Computed values

Ag3AsSe3 (space group R3c, rhombohedral), under biaxial strain of +0.75% in the (0001) plane | PET-OMat-S+D3(BJ) (machine-learned potential) | volume 22.2 Å³/atom [lab value: unstrained Ag3AsSe3 (R3c): volume = 23.06 Å³/atom (diffraction)]